DFT results

Within HSEsol, monoclinic CuF2 (P21/c) (remark: in its own antiferromagnetic order) is found to have a net magnetic moment of 0.00 μB per atom.
Within PBEsol, C15 ZrFe₂ is found to have a net magnetic moment of 0.97 μB per atom. Experimentally, it has a saturation moment per atom of 1.153 μB (single crystal, 4.2 K, saturation magnetization).
Within PET-OMat (a learned potential that was trained on PBE), at its own relaxed structure and not DFT's, AuCu3-type YPt₃ is found to have a volume of 17.5 Å³ per atom. Experiment gives YPt3 (Pm-3m) a volume of 16.93 Å³/atom (diffraction).
Within rVV10, CaCl2-type CaBr2 (Pnnm) is found to have a formation energy of -2.07 eV per atom. Experiment gives it a formation enthalpy of -682.8 kJ/mol.
K₂AgVS₄ (Fddd) was studied in HSEsol, where its formation energy equals -1.05 eV per atom.
Ga2Sn2S5 (Pna21) was studied in PBE, where its lattice constant a equals 12.728 Å, its lattice constant b equals 6.408 Å and its lattice constant c equals 11.031 Å. In experiments on Ga2Sn2S5 (Pna21), a = 12.41, b = 6.22, c = 10.88 Å (diffraction, on the paper's own axes).
Rb₅Li₆B₁₁O₂₂ (C2) was studied in HSEsol, where its volume equals 12.2 Å³ per atom. As measured, it has a volume of 12.34 Å³/atom (153 K, diffraction).
olivine-type LiMgPO₄ was studied in PBE, where its formation energy equals -2.54 eV per atom.
rhombohedral BiFeO₃ (R3c) was studied in r2SCAN+rVV10 (remark: in its own antiferromagnetic order), where its net magnetic moment equals 0.00 μB per atom. In experiments on BiFeO3 (perovskite), the saturation moment per atom is 0.01 μB (in a saturating field, 5 K, weak ferromagnetism of canted antiferromagnet, epitaxial film, SQUID magnetometry).
chalcopyrite AgGaSe₂ was studied in r2SCANh, where its computed band gap equals 1.45 eV. Measurements on it find a band gap of 1.8 eV.
rock-salt NaF (Fm-3m) was studied in B3LYP, where its isotropic shear modulus equals 32.7 GPa, its isotropic Young's modulus equals 80.5 GPa, its isotropic Poisson's ratio equals 0.230, its elastic constant C11 equals 101 GPa, its elastic constant C12 equals 23.9 GPa and its elastic constant C13 equals 23.9 GPa. When it is measured, the shear modulus is 31.16 GPa (NaCl structure, polycrystal, 298 K, Voigt-Reuss-Hill average of single-crystal constants, from single-crystal elastic constants), the Young's modulus is 79.01 GPa (single crystal), the Poisson's ratio is 0.234 (298.15 K), the C11 is 96.3 GPa (300 K) and the C12 is 24.3 GPa (NaCl structure, single crystal, 298 K, adiabatic, ultrasonic).
hcp Y was studied in r2SCAN0, where its isotropic shear modulus equals 34.7 GPa, its isotropic Young's modulus equals 82.8 GPa, its isotropic Poisson's ratio equals 0.194, its elastic constant C11 equals 97.1 GPa, its elastic constant C12 equals 32.6 GPa and its elastic constant C13 equals 10.6 GPa. When Y (P63/mmc) is measured, the shear modulus is 25.8 GPa (hcp), the Young's modulus is 65 GPa, the Poisson's ratio is 0.243 (polycrystal, 295 K), the C11 is 77.9 GPa (hexagonal, single crystal, 298 K, adiabatic), the C12 is 28.5 GPa (single crystal, 300 K) and the C13 is 20 GPa (hexagonal, single crystal, 298 K).
LuAu₂ (I4/mmm) was studied in r2SCAN+D3, where its volume equals 19.4 Å³ per atom.
BaZnOS (Cmcm) (at the r2SCAN geometry) was studied in G0W0@r2SCAN, plus r2SCAN's shift by spin-orbit coupling, where its computed least direct gap equals 4.19 eV.
Within B3LYP, B20 PdGa is found to have a Debye temperature of 264 K.
Y3Fe5O12 (Ia-3d) was studied in B3LYP, where its computed least direct gap equals 3.48 eV. Experimentally, it has a band gap of 3.0 eV.